We ran DFT-PBE on ordered CdSe0.75S0.25 (P-43m) and found that its length of lattice vector a is 6.134 Å, its mass per unit volume is 5.171 g cm⁻³, its average nearest-neighbor distance ⟨dNN⟩ is 2.624 Å and its mean interatomic distance between sulfur and its 4 nearest neighbouring atoms is 2.592 Å. When Mo3NiB3 (Cmcm) is calculated with DFT-PBEsol, the mass per unit volume is 8.888 g cm⁻³, the average nearest-neighbor distance ⟨dNN⟩ is 2.079 Å, the length of lattice vector a is 3.167 Å, the length of lattice vector b is 8.372 Å, the unit-cell edge length c is 10.68 Å and the mean interatomic distance between nickel and its 4 nearest neighbouring atoms is 2.067 Å. When Fe5Co2MnPtNi (Pm) is calculated with MACE-MPA-0 (machine-learned potential), the θD^el is 349.2 K. We ran hybrid DFT (HSE06) on the (11-20) surface of Ca4Sb2Se (P-6m2) (7.4 Å film) and found that its conduction band minimum below the vacuum level is 2.72 eV. We ran DFT-PBEsol on the (10-10) surface plane of Mn3Ir (P63/mmc) (13.4 Å film) (remark: doubtful: it includes the strain energy of another functional's geometry) and found that its surface formation energy is 3.12 J/m^2. When the (100) surface plane of ScAlO3 (C2/m) (18.5 Å film) is calculated with DFT-PBE, the conduction band minimum below the vacuum level is 2.32 eV. When the (110) surface plane of half-Heusler LiCdAs (6.7 Å film) is calculated with hybrid DFT (HSE06), the conduction band minimum below the vacuum level is 3.52 eV. We ran RPBE on the (110) surface plane of zinc-blende ZnS (F-43m) (5.8 Å film) and found that its conduction band minimum below the vacuum level is 3.42 eV. When the (110) surface of ZnS (F-43m) is measured, the electron affinity is 3.8 eV ((110) face, photoemission ionisation energy minus band gap). We ran DFT (r2SCAN) on the (001) surface plane of Ni3Sn4 (C2/m) (15.3 Å film) and found that its electronic DOS in a window of about ±0.2 eV centered on the Fermi energy is 0.551 states/eV per atom. We ran DFT-PBE on the (11-20) surface plane of CaHfO2F2 (R3m) (7.4 Å film) and found that its surface formation energy is 0.67 J/m^2. When the (100) surface plane of PbGeSSe (Pmn21) (6.0 Å film) is calculated with DFT-PBEsol (remark: doubtful: the cell's symmetry or starting geometry may have kept it from a lower structure), the conduction band minimum below the vacuum level is 4.05 eV. When the (010) surface plane of ScInAlN3 (Imm2) (4.5 Å film) is calculated with DFT-PBEsol, the conduction band minimum below the vacuum level is 3.03 eV. When an In_Al center (next to 6 Al and 6 Ti) in TiNbAlC (P-6m2) (under +0.5% of biaxial strain in the (0001) plane, 1 in 8) is calculated with DFT-PBEsol, the length of lattice vector a is 3.065 Å, the unit-cell edge length c is 13.84 Å, the average of the 12 shortest interatomic distances from the doping site is 2.983 Å and the lattice volume change on a per-atom basis is 0.550 %. We ran DFT (LDA) on Sn5SiGe6 (P31m) and found that its formation enthalpy is 0.05 eV per atom. When the (010) surface plane of KNa2Cl3 (Immm) (11.8 Å film) is calculated with DFT-PBE, the calculated min. direct gap is 5.041 eV. When the (110) surface plane of orthorhombic tridymite (SiO2) (C2221) (13.1 Å film) is calculated with DFT-PBE, the conduction band minimum below the vacuum level is 4.72 eV. When SiO2 (phase not stated) is measured, the electron affinity is 0.9 eV. We ran PW91 on a nanosheet of Nb3Br8 (R-3m) (1 layer) and found that its electron work function is 4.22 eV. We ran DFT-PBE on the (110) surface plane of Fe5PtNi4 (Pmmm) (8.4 Å film) and found that its electronic DOS in a window of about ±0.2 eV centered on the Fermi energy is 0.893 states/eV per atom, its spin polarization ratio near the Fermi energy is -63.09 % and its highest spin magnetic moment among all atomic sites is 2.955 μ_B. When CaCuP (P63/mmc) is calculated with DFT (r2SCAN), the length of lattice vector a is 4.010 Å and the unit-cell edge length c is 7.894 Å. When it is measured, a = 4.06, c = 7.811 Å (powder XRD). When ordered Hg0.5Zn0.5Se (P3m1) is calculated with SevenNet-l3i5 (machine-learned potential), the K0 is 47 GPa. When the (010) surface plane of WSiC2 (Pmn21) (19.9 Å film) is calculated with DFT-PBE (remark: doubtful: it includes the strain energy of another functional's geometry), the surface formation energy is 2.63 J/m^2. When a neutral Se-on-Ga antisite (site 1 of 2) in γ-GaSe (R3m) (under +2% of biaxial strain in the (0001) plane, 28-atom cell) is calculated with PBE+D3(BJ), the mean radial shift ⟨Δr⟩ of the defect's first neighbours (negative if inward) is 0.201 Å and the largest displacement of a host atom is 0.465 Å. When the (001) surface plane of rock-salt ZnO (4.3 Å film) is calculated with DFT-PBEsol, the average nearest-neighbor distance ⟨dNN⟩ is 2.111 Å, the film thickness (nucleus to nucleus) is 2.191 Å and the minimum interatomic distance is 2.111 Å. When a nanosheet of β-GaS (1 layer) is calculated with PBE+D4, the energy of cleavage is 0.36 J/m^2.